Simulation summary

With M06-2X, we obtain for Li2Be2PSb (P4mm) (on the lattice of Li2Be2PAs) a calculated band gap of 2.87 eV.

With DFT (r2SCAN), we obtain for Pt2AuZn3 (P4/mmm) (at 3 GPa) a change in volume of -1.709 %.

With GAM, we obtain for AuSr2Sb (P4/mmm) a formation energy of -0.57 eV/atom.

With TM, we obtain for FeKO6Cl (P312) a volume of 12.8 Å³/atom.

With optB88-vdW, we obtain for Mn3Cu (Pm-3m) a calculated band gap of 0.00 eV.

With N12, we obtain for Al3W3Nb2TaTi3 (Imm2) a volume of 16.0 Å³/atom.

With PET-OMat-S (machine-learned potential), we obtain for Rb2SeBr4 (I4/mmm) (remark: without LO-TO splitting) a highest zone-center phonon frequency of 162 cm-1.

Calculations on RhLiNa2H6 (P-3m1) with hybrid DFT (HSE06) yield a lowest optical phonon at the zone centre (negative if imaginary) of 119.6 cm⁻¹.

Calculations on ReW2TaP4 (P-6m2) with DFT-PBEsol yield an elastic constant C33 of 508.8 GPa, an elastic constant C44 of 186.1 GPa, a Poisson's ratio (Hill average) of 0.277, a longitudinal speed of sound in a polycrystal of 5.852 km/s, a transverse speed of sound in a polycrystal of 3.250 km/s and an elastic Debye temperature of 442.6 K.

With DFT-PBEsol, we obtain for Zn2Pd3Hf (P4/mmm) a resistivity times mean free path, ρλ (along c) of 18.87 10⁻¹⁶ Ω m².

Calculations on LaCuAlSi2 (I4mm) with DFT-PBEsol (remark: without LO-TO splitting) yield a highest zone-center phonon frequency of 355 cm-1.

With DFT (r2SCAN), we obtain for CaPtAs2O8 (C2/m) (remark: doubtful: two programs disagree under PBEsol) a shortest distance from O to its first shell of neighbours of 1.645 Å.

With evGW@r2SCAN, we obtain for GaCsSe2 (C2/c) a calculated band gap of 4.73 eV.

Calculations on GaCuSeTe (I212121) ((100) in-plane biaxial strain of +2.4%) with hybrid DFT (HSE06) yield a calculated smallest direct gap of 1.044 eV, an energy relative to the unstrained cell of 6.181 meV/atom and a mean in-plane stress, positive in tension of 1.774 GPa. Experiment gives GaCuSeTe (I-42d) a band gap of 1.5 eV (film, optical transmittance and reflectance).

With r2SCAN+SOC, we obtain for Zr2PdNi3Al2 (P3m1) a volume of 15.1 Å³/atom.

With DFT (r2SCAN), we obtain for In2Ga2N3As (Pmm2) (+3.6% biaxial strain in the (010) plane, other dimensions held) a mean distance to the nearest neighbour of 2.154 Å, a shortest distance from N to its first shell of neighbours of 2.063 Å and a longest distance from N to its first shell of neighbours of 2.222 Å.